Simulation summary

cubic K2SnBr6 in Fm-3m, -1% biaxial strain in the (110) plane / RPBE / volume 36.3 Å³ per atom
Cs2AuMnCl6 in P-3m1 / GGA-PBE / volume 30.3 Å³ per atom
hexagonal MoWSe4 in P-6m2, (0001) plane strained biaxially by +1.6% / GFN1-xTB (tight binding) (remark: doubtful: it relaxed to a cell whose proportions differ from the given one's by over 8%) / volume 19.9 Å³ per atom
tetragonal Cu2YBaO5 in P4/mmm, (001) plane strained biaxially by -2.25% / r²SCAN / volume 12.1 Å³ per atom
β-Sn3N4 / SCAN / volume 16.6 Å³ per atom
Zr3TiO8 in I-42m / GGA-PBEsol / volume 10.9 Å³ per atom
In2GaP3 in P3m1, -0.75% uniaxial strain along [0001] / PET-OMat-S (machine-learned potential) / volume 24.5 Å³ per atom
BiSbSe3 in R3m, at 4 GPa / MACE-MPA-0 (machine-learned potential) / volume 25.2 Å³ per atom
monoclinic NiI2 in C2/m / rVV10 / volume 29.6 Å³ per atom
tetragonal ZnPb2Br6 in I4/mmm / rVV10 / volume 29.3 Å³ per atom
rhombohedral MoWS4 in R3m, (0001) plane strained biaxially by +0.75% / PBE+D3(BJ) / volume 17.5 Å³ per atom
Hf3ZrO8 in Cmmm / GGA-PBE / volume 10.9 Å³ per atom
AuInSn in Cm, +2% biaxial strain in the (001) plane / LDA / volume 23.6 Å³ per atom
trigonal PbSi5C6 in P3m1 / GFN1-xTB (tight binding) / volume 12.2 Å³ per atom
hexagonal TiSrO3 in P63/mmc, -1% [1-100] uniaxial strain / rigid-ion Morse (force field) / volume 12.5 Å³ per atom [measured: unstrained TiSrO3 (Pm-3m): volume = 11.85 Å³/atom (diffraction)]
monoclinic Ge2Si3 in Cm / GGA-PBEsol / volume 21.0 Å³ per atom
trigonal ZnCdTe2 in P3m1, +0.8% [1-100] uniaxial strain / GGA-PBEsol / volume 31.1 Å³ per atom
ZnSeO4 in Pnma / MACE-MPA-0 (machine-learned potential) / volume 13.4 Å³ per atom
rhombohedral Tl3SbS3 in R3m / WC / volume 26.5 Å³ per atom
10H-SiC in P3m1, at 10 GPa / Tersoff (force field) / volume 9.7 Å³ per atom [measured: SiC (P3m1) at ambient pressure: volume = 10.34 Å³/atom (diffraction)]
cubic BaZrO3 in Pm-3m, started as R3m / LDA / volume 14.3 Å³ per atom [measured: volume = 14.73 Å³/atom (diffraction)]
SnMo3S8 in P-6m2 / GFN1-xTB (tight binding) (remark: doubtful: it relaxed to a cell whose proportions differ from the given one's by over 8%) / volume 17.5 Å³ per atom
tetragonal Bi2O2Se in I4/mmm, +1.5% [001] uniaxial strain / GGA-PBE / volume 19.3 Å³ per atom [measured: unstrained Bi2O2Se (I4/mmm): volume = 18.49 Å³/atom (diffraction)]
rock-salt HfC in Fm-3m / GGA-PBE / volume 12.5 Å³ per atom
orthorhombic WIrO5 in Amm2, (001) plane strained biaxially by +1.6% / MACE-MPA-0 (machine-learned potential) / volume 14.0 Å³ per atom
MoCu2Al in F-43m / LAK (remark: doubtful) / volume 14.2 Å³ per atom
triclinic Zn2Mg2S3Se in P1, ordering with Cm symmetry, 50% of pairs unlike / GGA-PBE (remark: doubtful: it relaxed to a cell whose proportions differ from the given one's by over 8%) / volume 22.4 Å³ per atom
orthorhombic NiRu3Si8 in Cmmm, external pressure of 5 GPa / PET-OMAD-S (machine-learned potential) / volume 13.8 Å³ per atom
tetragonal CuO in P42/mmc, external pressure of 8 GPa / GGA-PBE / volume 10.8 Å³ per atom [measured: CuO (C2/c) at ambient pressure: volume = 9.85 Å³/atom (diffraction)]
InGaZnO4 in R3m, +2.4% biaxial strain in the (0001) plane / GGA-PBE / volume 12.6 Å³ per atom
tetragonal NiO in P42/mnm / CHGNet 0.3.0 (machine-learned potential) (remark: doubtful: it relaxed to a cell whose proportions differ from the given one's by over 8%) / volume 12.8 Å³ per atom [measured: NiO (Fm-3m): volume = 9.11 Å³/atom (diffraction)]
orthorhombic ZrHf3N4 in Imm2, -1% [010] uniaxial strain / PET-OMat-S (machine-learned potential) / volume 11.8 Å³ per atom